Benchmark for NH4HCO2 (Pc)

Formation energy
- calculated, r2SCAN+rVV10: -0.752 eV/atom
- calculated, the RPA on formation and cohesion (on r2SCAN's orbitals): -0.68 eV/atom
- expt.: -567.5 kJ/mol, or -0.6535 eV/atom (formation enthalpy, quoted from a thermochemical compilation)